Q: What does r2SCAN give for a neutral Hf vacancy (site 3 of 3) in Hf5Te8 (C2/m) (26-atom cell)?
A: The mean outward displacement of first-shell atoms from the defect site is -0.046 angstrom and the maximum atomic displacement in the host lattice is 0.116 angstrom.

Q: What does PBEsol give for the (10-10) surface of LuCuIn (P-62m) (6.3 Å film)?
A: The calculated E_g is 0.00 eV.

Q: What does HSE06 give for orthorhombic Cs2 Pd1 Se2 (Pbam)?
A: The compression modulus is 26 GPa.

Task: estimate the HSE12s+SOC result for orthorhombic Ga2 Hf1 Pd1(100) surface (Pnma) (9.8 Å thin film).
Answer: E_vac − E_F 4.23 eV

Q: What does HSEsol give for rhombohedral Ni3Se2(10-10) surface (R32) (10.3 Å thin film) (remark: doubtful: it includes the strain energy of another functional's geometry)?
A: The surface energy γ is 0.99 J m-2.

Q: What does HSE06 give for a neutral native Zn interstitial (Zn_i) in monoclinic La2 Ru2 Zn1 (C2/m) (30 atoms/cell)?
A: The near-Fermi-level density of states (DOS, window half-width ≈ 0.4 eV) is 0.426 states/eV per atom.

Task: estimate the PBE0 result for Co at the Mg position (Co_Mg) in wolframite-type MgWO4 (site fraction 1/8).
Answer: calculated maximum gap around the Fermi energy 4.839 eV, calculated highest occupied to lowest unoccupied eigenvalue gap 4.839 eV, net spin magnetic moment per cell 3 μB and maximum local spin moment 2.705 μB
Measurements on undoped MgWO4 (wolframite, monoclinic, P2/c) find a band gap of 4.06 eV.

Task: estimate the HSE06 result for ZnHfN2 (R-3m).
Answer: calculated E_g 2.24 eV

Q: What does OFR2 give for Sn at the Nb position (Sn_Nb) (site 2 of 2) in hexagonal Nb1 Se2 (P6_3/mmc) (site fraction 1/12)?
A: The near-Fermi-level density of states (DOS, window half-width ≈ 0.4 eV) is 0.590 states/eV per atom.

Q: What does HSE06 give for Pb at the Zn position (Pb_Zn) in chalcopyrite ZnSiAs2 (site fraction 1/10)?
A: The substitutional energy is 2.45 eV.

Task: estimate the r2SCAN result for rhombohedral ordered Cd0.25Hg0.75Te(11-20) surface (R3m) (6.9 Å thin film).
Answer: EA 4.00 eV

Task: estimate the AM05 result for hexagonal Hf1 Re2 (P6_3/mmc) (remark: doubtful: it includes the strain energy of another functional's geometry).
Answer: formation energy per atom -0.38 eV/atom